First-principles data

We ran r2SCAN meta-GGA on AuSn5Ge [P63/mmc] and found that its D$_{calc}$ is 7.20 g/cc, its signed distance to the hull of all other phases (positive above) is 298 meV/atom, its cohesive energy is 3.11 eV/atom and its N(E$_{F}$) is 0.58 per eV per atom.
We ran the learned potential PET-MAD, at its own relaxed structure and not DFT's on Sr2Ga2Te5 [C2] and found that its equilibrium volume predicted by a machine-learned interatomic potential is 33.92 Å^3/atom, its E$_{f}$ (MLIP energies, MLIP-relaxed geometries) is -0.990 eV/atom and its MLIP energy above competing phases (MLIP-relaxed structures) is 178 meV/atom.
When Sc$_{2}$W [I4/mcm] is calculated with r2SCAN meta-GGA, the E$_{f}$ is 0.29 eV/atom.
We ran r2SCAN+DMFT at 600 K with a fixed double counting, paramagnetic on Nb$_{3}$CrMn$_{2}$AlSi$_{2}$ [Amm2] (double counting: fixed, bands: r2scan, kelvin: 600) and found that its computed paramagnetic-phase band gap from dynamical mean-field theory is 0.0 eV, its maximum single-axis long-lived local moment of the paramagnetic phase from DMFT is 1.10 μ_B and its maximum instantaneous local moment along a single axis (DMFT) is 2.27 μ_B.
When BeB$_{12}$N$_{2}$ [R$\bar{3}$m] is calculated with diffusion Monte Carlo on cohesion (with LDA's fixed nodes), the cohesive energy E$_{coh}$ from diffusion quantum Monte Carlo is 6.18 eV/atom.
When Ag$_{4}$RuO$_{5}$ [P4/mbm] is calculated with HSE06 hybrid DFT, the computed E$_{g}$ is 0.00 eV.
When KMnMoO4F [C2/c] is calculated with HSE06 hybrid DFT, the computed E$_{g}$ is 3.53 eV.
When KCu$_{2}$Ni$_{2}$S$_{3}$ [P4mm] is calculated with r2SCAN meta-GGA, the D$_{calc}$ is 4.73 g/cc, the signed distance to the hull of all other phases (positive above) is 74 meV/atom, the cohesive energy is 3.87 eV/atom and the N(E$_{F}$) is 0.54 per eV per atom.
We ran r2SCAN meta-GGA on Lu$_{2}$Zn$_{2}$O$_{5}$ [P2$_{1}$/c] and found that its computed E$_{g}$ is 1.89 eV.
When AgReO4 [F-43m] is calculated with HSE06 hybrid DFT, the computed E$_{g}$ is 4.92 eV.
When Nb$_{5}$Te$_{4}$ [I4/m] is calculated with r2SCAN meta-GGA, the E$_{f}$ is -0.44 eV/atom.
We ran r2SCAN meta-GGA on Cr$_{2}$Mn$_{3}$H$_{5}$ [I4/mmm] and found that its signed distance to the hull of all other phases (positive above) is 32 meV/atom and its N(E$_{F}$) is 0.33 per eV per atom.
When Sr$_{3}$Au$_{2}$O$_{4}$ [C2/m] is calculated with r2SCAN meta-GGA, the E$_{f}$ is -2.06 eV/atom.
When AgCuO$_{2}$ [C2/m] is calculated with r2SCAN meta-GGA, the V/N is 12.0 Å^3/atom. When AgCuO2 (R-3m) is measured, the volume is 12.39 Å³/atom (diffraction).
We ran spin-polarised G₀W₀@HSE06 on MgFe$_{2}$Al$_{2}$GeV$_{2}$O$_{12}$ [R3] (start: HSE06) and found that its energy of the lowest unoccupied d state relative to the CBM (G0W0 on HSE06) is 0.00 eV.
We ran r2SCAN+rVV10 on BaSn$_{2}$Sb$_{2}$ [R$\bar{3}$m] and found that its E$_{f}$ is -0.54 eV/atom.
When Ag$_{2}$CdSiTe$_{2}$Se$_{2}$ [C2] is calculated with r2SCAN+rVV10, the D$_{calc}$ is 5.73 g/cc, the signed distance to the hull of all other phases (positive above) is 60 meV/atom and the cohesive energy is 3.15 eV/atom.
We ran r2SCAN+U on NaV$_{4}$O$_{8}$ [P4$_{1}$] and found that its magnetization M is 0.38 μ_B/atom.
We ran r2SCAN meta-GGA on Ni$_{4}$Mn$_{3}$Fe$_{2}$Si$_{3}$O$_{16}$ [R3m] and found that its magnetization M is 0.46 μ_B/atom.
We ran r2SCAN meta-GGA on Sr$_{2}$LaScO$_{5}$ [P4/mmm] and found that its E$_{f}$ is -3.35 eV/atom.
We ran r2SCAN meta-GGA on ScHf2N [P3m1] and found that its E$_{f}$ is -1.08 eV/atom.
We ran r2SCAN meta-GGA on Sr$_{4}$Tc$_{5}$O$_{15}$ [R$\bar{3}$m] and found that its E$_{f}$ is -2.27 eV/atom.
We ran r2SCAN+rVV10 on Fe3Sb2 [C2/m] and found that its V/N is 19.3 Å^3/atom.
We ran PET-MAD, harmonic, on a structure that the potential relaxed and DFT didn't on NbAl$_{2}$C$_{3}$ [R$\bar{3}$m] and found that its wavenumber of the lowest-lying q = 0 optical phonon computed with an ML potential (negative for an unstable mode) is 51 cm^-1, its ω$_{max}$(Γ) (MLIP, no LO-TO splitting) is 1882 cm^-1, its lowest cell-doubling zone-boundary phonon frequency (MLIP, imaginary modes shown as negative) is 17 cm^-1, its frequency of the most unstable phonon mode with a machine-learned interatomic potential (negative, or 0 if all modes are stable) is 0 cm^-1, its highest phonon wavenumber calculated with a machine-learning force field is 1882 cm^-1 and its average phonon frequency from a machine-learning interatomic potential is 463 cm^-1.
When ZrNb$_{4}$N$_{6}$ [P6$_{3}$22] (nonmagnetic calculation) is calculated with r2SCAN meta-GGA, the shear modulus is 179 GPa and the elastic modulus is 442 GPa.
When Cs$_{2}$MnInCrAsF$_{6}$ [P2$_{1}$] is calculated with r2SCANh, the magnetization M is 0.00 μ_B/atom.
When copper molybdate (CuMoO$_{4}$) [Cmcm] is calculated with r2SCAN+U, the computed E$_{g}$ is 1.11 eV.
We ran r2SCAN+DMFT at 600 K with a fixed double counting on Nb$_{2}$Fe [P4$_{2}$/mnm] (double counting: fixed, bands: r2scan, kelvin: 600) and found that its magnetic-ion character at the poorer band edge in DMFT, set to 0 if gapless or if a wide band determines the gap is 0.00 %.
We ran r2SCANh on Li6Mg6GaAlP8 [F-43m] and found that its computed E$_{g}$ is 2.55 eV.
We ran r2SCAN+U on Cu2FeF6 [P21/c] and found that its V/N is 11.7 Å^3/atom.
When IrZn$_{2}$Sb [P6$_{3}$cm] is calculated with r2SCAN+rVV10, the magnetization M is 0.00 μ_B/atom.
When TiMoMn2 [Fm-3m] (j: 1.1, double counting: fixed, bands: r2scan, kelvin: 600) is calculated with r2SCAN+DMFT at 600 K with J = 1.1 eV and a fixed double counting, paramagnetic, the computed paramagnetic-phase band gap from dynamical mean-field theory is 0.0 eV, the mass enhancement m*/m from DFT+DMFT is 1.26, the DMFT electronic specific heat coefficient per formula unit is 3.0 mJ/(mol K²), the maximum single-axis long-lived local moment of the paramagnetic phase from DMFT is 0.12 μ_B and the maximum instantaneous local moment along a single axis (DMFT) is 1.99 μ_B.